## Co8Ge in R-3, #148
r2SCAN results
volume: 11.2 Å³/atom

## Cd2Zn3O5 in Pmn21
r2SCAN results
volume: 12.4 Å³/atom

## Ni2CuC2 in R-3m, #166
r2SCAN+rVV10 results
remark: the magnetic order is undecided
net moment: 0.00 μB/atom

## PtWSe3 in P3, #143
r2SCAN+rVV10 results
energy of formation: -0.42 eV/atom

## VCoAu in P4/nmm, #129
PBEsol results
theoretical band gap: 0.00 eV

## iron trigallide in P63/mmc, #194
r2SCAN results
volume: 14.7 Å³/atom
experiment: FeGa3 (P42/mnm): volume = 16.12 Å³/atom (diffraction)

## YBiCoS5 in Pmn21, #31
r2SCAN+rVV10 results
net moment: 0.00 μB/atom

## NaSbN2 in I-42d, #122
r2SCAN results
energy of formation: 0.06 eV/atom

## La4SbO4I in P2/m, #10
r2SCAN+D4 results
shear modulus: 43 GPa
Young's modulus: 111 GPa

## low-temperature phase manganese bismuth
r2SCAN results
largest atomic moment: 4.13 μB
magnetisation: 0.94 T
size of the spin polarisation at Fermi level: 22 %
lead of parallel spins over the best other order: 101 meV per magnetic atom
experiment: ordered moment = 3.9 μB (for Mn, at 5 K, by neutron diffraction, on a single crystal), saturation magnetisation = 0.779 T (298 K)

## CsRbPa2Te6 in Fm-3m
HSE06 results
theoretical band gap: 0.82 eV

## ZnSnWSe5 in P3, #143
r2SCAN+rVV10 results
energy of formation: -0.54 eV/atom

## Mn3Pd in P-4m2
r2SCAN results
volume: 14.8 Å³/atom

## BiGaO3 in P63/mmc, #194
DD-r2SCANH with spin-orbit coupling results
excess of the least direct gap over the band gap by DD-r2SCANH: 0.49 eV

## Pt4CuSb3 in C2
r2SCAN+rVV10 results
volume: 19.7 Å³/atom

## Ti2Fe3Al in Cmcm, (010) surface
r2SCAN results
surface energy: 2.18 J/m2